{"compound": "ordered MgS₀.₈₇₅Se₀.₁₂₅", "space_group": "P3m1", "system": "ε_[0001] = +1%, uniaxial", "method": "GGA-PBEsol", "lattice parameter a [Å]": 4.013, "c [Å]": 26.45, "crystallographic density Dx [g cm⁻³]": 2.241, "mean nearest-neighbor separation [Å]": 2.459, "shortest S–X distance (X in the first shell) [Å]": 2.450, "maximum first-shell S–neighbour separation r_max [Å]": 2.457}
{"compound": "AlBa₂NbO₆", "space_group": "P4/mmm", "method": "MACE-MPA-0 (machine-learned potential)", "formation enthalpy [eV per atom]": -3.0}
{"compound": "Ag₃InSe₂", "space_group": "Pmmm", "system": "lattice parameters set to InNa₃Se₂ values", "method": "LDA", "remark": "doubtful: the k-mesh, or the interpolation on it, may be too coarse", "N(E) within ~0.2 eV of EF [states/eV per atom]": 0.349}
{"compound": "HgK₂O₂", "space_group": "I4/mmm", "system": "ε_[110] = +0.5%, uniaxial", "method": "PET-OMat-S (machine-learned potential)", "E(ε) − E(0) [meV per atom]": 0.061, "σ (uniaxial, tension positive) [GPa]": 0.172}
{"compound": "BiNa₃Se₃", "space_group": "P2₁3", "system": "under 1 GPa", "method": "HSE06", "computed min. direct gap [eV]": 2.592}
{"compound": "NbSSe", "system": "sheet, +1.5% in-plane uniaxial strain perpendicular to the shortest lattice vector, other dimensions fixed", "method": "RPBE+SOC", "remark": "doubtful", "WF [eV]": 5.6}
{"compound": "MgNi₃O₄", "space_group": "R3̄m", "system": "under 3 GPa", "method": "GGA-PBEsol", "relative volume variation [%]": -1.386}
{"compound": "half-Heusler PtSnTi", "space_group": "F4̄3m", "system": "+3% isotropic strain within the (001) plane", "method": "HSE06", "computed min. direct gap [eV]": 1.933}
{"compound": "In₃P₂Sb", "space_group": "I4̄m2", "system": "-0.5% isotropic strain within the (110) plane", "method": "GGA-PBE", "E(ε) − E(0) [meV per atom]": 0.269, "average in-plane stress (σxx + σyy)/2 (tensile > 0) [GPa]": -0.315}
{"compound": "ordered SnS₁.₇₅Se₀.₂₅", "space_group": "R3m", "system": "(0001) plane strained biaxially by +3.6%, remaining dimensions unchanged", "method": "GGA-PBEsol", "CBM effective mass [m0]": 0.22}
{"compound": "NTa", "space_group": "P6₃mc", "method": "GGA-PBEsol", "average volume per atom [Å^3/atom]": 13, "measured": "NTa (P6/mmm): volume 11.28 Å³/atom (diffraction)"}
{"compound": "AlMoNi₆", "space_group": "P6̄m2", "system": "under 2.5 GPa", "method": "GGA-PBEsol", "average volume per atom [Å^3/atom]": 11}